## Zr2CoCuGe2 (P3m1), (01-12) surface, no spin
r²SCAN+rVV10 results
surface formation energy: 2.08 J/m²

## magnesium sesquicarbide (Mg2C3) (No. 12), H(i)
DFT-r2SCAN results
binding energy of an extra hydrogen atom to the host lattice: -1.70 eV
ΔV_rel(H_i): 6.0 Å^3
H-induced change in net cell magnetic moment (one atom added): 1 μB

## BeHg3Te4 (No. 121)
G₀W₀@r²SCAN (with r²SCAN's spin-orbit coupling added) results
calculated E_g^dir (G0W0+SOC): 0.64 eV
calculated ΔE_g (direct minus fundamental, SOC-corrected G0W0): 0.00 eV

## Co2FeGe3 (No. 51)
DFT-r2SCAN results
maximum local moment m_max: 2.21 μB
saturation magnetization: 0.00 T
absolute value of the spin polarization at E_F: 0.00 %
min(E_non-FM) − E_FM: -42 meV per magnetic atom

## Ti4C3N (No. 221)
DFT-r2SCAN results
formation enthalpy: -1.26 eV atom⁻¹

## V5Rb3O14 (No. 157)
r²SCANh results
volume: 15.8 Å³/atom
expt.: volume = 15.76 Å³/atom (296 K, diffraction)

## ordered Nb3In0.5Al0.5 (221) surface (No. 200)
DFT-r2SCAN results
surface formation energy: 2.07 J/m²

## V4S9Br4 (No. 129)
DFT-r2SCAN results
shear modulus: 6 GPa
Young's modulus: 16 GPa

## Hf4C3 (R-3m)
DFT-PBEsol results
volume: 13.9 Å³/atom

## Co2ZrY2 (001) surface (No. 71)
RPBE results
ΔE_H (RPBE): -0.73 eV

## Ni7Zr2 (100) surface (No. 12), spin-paired calculation
DFT-r2SCAN results
surface formation energy: 2.41 J/m²

## Ti7Mo(CO3)16 (P-1), (01-1) surface
DFT-r2SCAN results
surface formation energy: 0.79 J/m²

## Ni-diopside (NiCaSi2O6)
r²SCAN+U results
volumetric mass density: 3.81 g/cc
energy above the convex hull of competing phases: -15 meV/atom

## ZrHfSeS5 (No. 6)
optB86b-vdW results
magnetization M: 0.00 μ_B/atom

## Cd9Cu2La (No. 141)
DFT-r2SCAN results
volume: 20.6 Å³/atom

## HgNiY (No. 63)
DFT-r2SCAN results
volume: 20.2 Å³/atom